Calculated properties

DFT-r2SCAN gives orthorhombic InAlAsSb [Pmm2, No. 25] (at 2 GPa) a mean density of states in a window of roughly ±0.2 eV centred on E_F of 0.358 states/eV per atom. DFT (LDA) predicts that monoclinic ZrTiNi2Si4 [Pm, No. 6] (+3% (010) biaxial strain) has a calculated E_gap of 0.00 eV. optB88-vdW predicts that rutile-type iridium oxide (-1% (110) biaxial strain) has a mean density of states in a window of roughly ±0.2 eV centred on E_F of 0.487 states/eV per atom. HSE06@PBE predicts that monoclinic InGa2AlO6 [Cm, No. 8] (-0.75% (010) biaxial strain) has a calculated E_gap of 3.70 eV. DFT-PBEsol gives rock-salt PbS [Fm-3m] (at 4 GPa) a VRH shear modulus G of 35.99 GPa, a Hill-averaged Young's modulus of 93.33 GPa, a second-order elastic constant C11 of 192.2 GPa, a second-order elastic constant C12 of 18.69 GPa, a second-order elastic constant C44 of 18.06 GPa and a Poisson's ratio (Hill) of 0.297. Experimentally, PbS (Fm-3m) at ambient pressure has a Young's modulus of 70.4 GPa (ultrasonic pulse echo) and a C12 of 29.8 GPa (300 K). Experimentally, PbS (galena, Fm-3m) at ambient pressure has a shear modulus of 32.6 GPa (293 K), a C11 of 124 GPa (298 K), a C44 of 25 GPa (single crystal, 298 K) and a Poisson's ratio of 0.28 (isotropic mean value for mineral). DFT-PBE gives cubic In4As3P [P-43m, No. 215] a mean atomic volume of 29.1 A^3/atom. DFT-PBEsol gives zinc-blende SiGe (biaxially strained by -2.25% in the (001) plane, cell otherwise fixed) (remark: doubtful) a strain energy per atom of 13.82 meV atom⁻¹. PBE+D3(BJ) predicts that WMo3Se8 [P-6m2] (+3% shear strain between [0001] and [11-20]) has a mean NN distance of 2.526 Å, a shortest Mo–neighbor distance in the first coordination shell of 2.524 Å and a first-shell Mo bond distance (max.) of 2.528 Å. DFT-PBEsol predicts that rhombohedral Li2Ni3SbO8 [R-3m, No. 166] (+3% (0001) biaxial strain) has a mean density of states in a window of roughly ±0.4 eV centred on E_F of 0.410 states/eV per atom, a spin polarisation near the Fermi level of 87.37 %, a maximum site-projected spin moment of 0.737 μB, a strain energy per atom of 11.64 meV atom⁻¹ and a direction-averaged in-plane stress σ_ip (positive for tension) of 6.324 GPa. MACE-MPA-0 (machine-learned potential) predicts that tetragonal CaSrHf2O6 [P4/mmm, No. 123] (at 2.5 GPa) has a mean atomic volume of 13.8 A^3/atom. DFT-PBEsol predicts that orthorhombic Hf2CoPt3Si4 [C222, No. 21] has an E_form of -0.79 eV atom⁻¹. DFT-PBE predicts that AuIn2 [P-3m1] has a mean density of states in a window of roughly ±0.2 eV centred on E_F of 0.369 states/eV per atom, a Fermi velocity averaged over the Fermi surface of 10.94 10⁵ m/s, a VRH shear modulus G of 12.40 GPa, a Hill-averaged Young's modulus of 34.12 GPa, a second-order elastic constant C11 of 52.08 GPa and a second-order elastic constant C12 of 32.21 GPa. PET-OMat-S (machine-learned potential) predicts that PtNi2IrGe2Si2 [Pm] has a lowest zone-center optical phonon frequency (negative if imaginary) of 93.92 1/cm. DFT-PBE predicts that GeYSbS4 [I-4m2] (on the lattice of GeBiSbS4) has a mean NN distance of 2.727 Å and an average of the 6 shortest interatomic distances from the Y site of 2.760 Å. DFT-PBEsol predicts that hexagonal LaCu2 [P6/mmm, No. 191] has a mean atomic volume of 19.8 A^3/atom. Experimentally, it has a volume of 20.76 Å³/atom (diffraction). PET-OMAD-S (machine-learned potential) gives orthorhombic YScAlN3 [Imm2, No. 44] (uniaxially strained by +1.2% along [001]) a strain energy per atom of 1.890 meV atom⁻¹ and a uniaxial normal stress (compression negative) of 4.358 GPa. PET-OMAD-S (machine-learned potential) predicts that rock-salt yttrium arsenide has a mean atomic volume of 23.8 A^3/atom. In the lab, it shows a volume of 24.21 Å³/atom (diffraction). PBE+D3(BJ) gives trigonal InGa3Se3S [P3m1, No. 156] (at 1 GPa) a mean atomic volume of 24.0 A^3/atom. DFT-PBEsol predicts that orthorhombic BaSrHf2O6 [Imm2, No. 44] (constrained to the BaSrTi2O6 lattice) (remark: without LO-TO splitting) has a top zone-centre optical mode of 949 1/cm. optB88-vdW predicts that monoclinic Zr5TiN6 [C2/m, No. 12] has a mean density of states in a window of roughly ±0.4 eV centred on E_F of 0.380 states/eV per atom. DFT-HSE06 gives tetragonal Y2ScAlO6 [P4/mmm, No. 123] a calculated smallest valence-to-conduction band gap at the same k-point of 4.058 eV. DFT-PBEsol gives trigonal TlIn2P3 [P3m1, No. 156] (uniaxially strained by +3% along [1-100]) a strain energy per atom of 5.683 meV atom⁻¹ and a uniaxial normal stress (compression negative) of 2.414 GPa. PET-OMat-S (machine-learned potential) predicts that monoclinic TiVGe2Si2 [C2, No. 5] has a mean atomic volume of 14.5 A^3/atom. DFT-PBEsol predicts that orthorhombic Hf2NiCu [Amm2, No. 38] (-0.5% (001) biaxial strain) has a mean density of states in a window of roughly ±0.2 eV centred on E_F of 0.972 states/eV per atom, a Fermi velocity averaged over the Fermi surface of 2.193 10⁵ m/s and a strain energy per atom of 0.743 meV atom⁻¹.